Computed values

Crystal	Space group	System	Theory	Remark	Result	experiment
LiBC5 (010)	Amm2	11.5 Å thick	DFT (PBE)	-	specific surface energy 3.18 J/m²	-
AlIn2NAs2 (100)	Imm2	5.8 Å thick	DFT (PBEsol)	-	conduction band minimum below the vacuum level 4.53 eV	-
In2S2Se (100)	C2	19.8 Å thick	r²SCAN+D3(BJ)	-	valence band maximum below the vacuum level 6.22 eV	-
MoCaO4	I4_1/amd	-	r2SCAN meta-GGA	-	calculated electronic band gap 4.18 eV	MoCaO4 (I41/a): band gap 3.87 eV (powder, optical band gap)
cubic Li3Sb (110)	-	4.6 Å thick	HSEsol	-	calculated minimum vertical band gap 1.137 eV	Li3Sb (Fm-3m): smallest direct gap 3.1 eV (film, optical)
Al2CS	P3m1	-	r2SCAN meta-GGA	-	calculated minimum vertical band gap 2.627 eV	-
SnGeO4	P21/c	-	r2SCAN meta-GGA	-	cell volume per atom 9.8 Å³ per atom	-
Ge3Si	R3m	Sb substituting for Ge (next to 4 Ge), 1/21 substitution	r2SCAN meta-GGA	-	calculated largest energy gap near the Fermi level 0.535 eV; calculated electronic gap between occupied and empty levels 0.000 eV	-
Ca3SiN	Pm-3m	-	DFT (PBEsol)	-	Poisson's ratio (Voigt–Reuss–Hill average) 0.225; longitudinal sound velocity vl (polycrystalline) 6.833 km s⁻¹; transverse elastic wave velocity in the polycrystal 4.071 km s⁻¹; ΘD (elastic) 483.7 K	-
FeZr2 (101)	I4/mcm	6.3 Å thick	BLYP	doubtful: it includes the strain energy of another functional's geometry	specific surface energy 1.52 J/m²	-
2H-Au (0001)	-	9.6 Å thick	PET-OMat-S (machine-learned potential)	-	specific surface energy 0.62 J/m²	Au (Fm-3m): mean surface energy 1.41 J/m² (at melting point, in vacuum, zero creep)
ZrHf2Se6	C2/m	2D slab, thickness of 2 layers	vdW-DF-cx	-	valence band maximum below the vacuum level 5.56 eV	-
tetragonal WSi2 (001)	I4/mmm	7.9 Å thick	DFT-LDA	-	E_vac − EF 4.68 eV	WSi2 (I4/mmm): work function 4.7 eV (approximate mid-value of reported values)
BeMg2S2Se	P3m1	neutral Se-on-S antisite (next to 3 Be and 1 Mg), 24-atom cell, from the pure elements	r2SCAN meta-GGA	-	ΔEf 0.13 eV	-
MoNbSe2Te2	P3m1	Fe substituting for Mo, 1/4 substitution	r2SCAN meta-GGA	-	density of states within about 0.4 eV of the Fermi energy 0.444 states/eV per atom; spin polarisation of the electronic states near the Fermi level -28.42 %; net spin magnetization integrated over the cell 0.109 Bohr magnetons; largest local magnetic moment (spin contribution) 2.665 Bohr magnetons	-
AlCuTi2	Pmmm	neutral Cu vacancy, 32-atom supercell	DFT (PBEsol)	-	density of states within about 0.4 eV of the Fermi energy 0.994 states/eV per atom	-
TiZr4HfN6	Cm	Se substituting for N (site 4 of 6), doped with 16.7% selenium	AM05	-	density of states within about 0.4 eV of the Fermi energy 0.387 states/eV per atom	-
alpha-GaN (10-10)	-	5.6 Å thick	DFT (PBE)	-	valence band maximum below the vacuum level 5.70 eV	GaN (P63mc): ionisation energy 7.5 eV (p-type; sum of electron affinity and band gap)
wurtzite InN	P63mc	(11-20) surface, 5.3 Å film	PET-MAD-S 1.6+D3(BJ) (machine-learned potential)	-	specific surface energy 1.71 J/m²	-
Be4ReGa	F-43m	Zn substituting for Ga, 1 in 4	WC	-	density of states within about 0.4 eV of the Fermi energy 0.465 states/eV per atom	-
Na2CdSiO4	C2221	In substituting for Si, 1 in 4	r2SCAN meta-GGA	-	net spin magnetization integrated over the cell 1.001 Bohr magnetons; largest local magnetic moment (spin contribution) 0.202 Bohr magnetons	-
rock-salt HfN	Fm-3m	-	r2SCAN meta-GGA	-	density of states within about 0.2 eV of the Fermi energy 0.300 states/eV per atom; average Fermi velocity 11.03 10⁵ m/s	-
fluorite CaF2	-	neutral F vacancy, 24-atom supercell	r²SCAN+D3(BJ)-ATM	-	net spin magnetization integrated over the cell 1 Bohr magnetons; largest local magnetic moment (spin contribution) 0.030 Bohr magnetons	-
MnBi	P63/mmc	(11-20) surface, 6.5 Å film	DFT (PBE)	-	net magnetic moment μ 1.81 μ_B/atom	-
β-tin Si	-	-	DFT (PBEsol)	-	cell volume per atom 15.0 Å³ per atom	Si (Fd-3m): volume 20.02 Å³/atom (298 K, diffraction)
GaAlP2	P3m1	(11-20) surface, 11.7 Å film	DFT (PBE)	-	specific surface energy 0.73 J/m²	-
VWO4 (010)	Cmmm	3.4 Å thick	WC	-	density of states within about 0.2 eV of the Fermi energy 0.700 states/eV per atom; spin polarisation of the electronic states near the Fermi level 63.72 %; largest local magnetic moment (spin contribution) 2.326 Bohr magnetons	-
CuLa3GeSe7	P6_3	-	PET-OMat-S (machine-learned potential)	-	formation energy per atom -1.42 eV/atom	-
Rb2SbCl6 (111)	Fm-3m	11.7 Å thick	r2SCAN meta-GGA	-	density of states within about 0.2 eV of the Fermi energy 0.396 states/eV per atom	-
BiSb3Se3Te3	Pm	-	r²SCAN+D3(BJ)	doubtful: it includes the strain energy of another functional's geometry	formation energy per atom -0.21 eV/atom	-
HfTiCN (11-20)	R3m	9.5 Å thick	DFT (PBEsol)	-	density of states within about 0.2 eV of the Fermi energy 0.406 states/eV per atom	-
Y2AlSnSi2	C2/m	-	PET-OMat-S (machine-learned potential)	without LO-TO splitting	highest phonon wavenumber at q = 0 (without LO–TO splitting) 301 cm^-1	-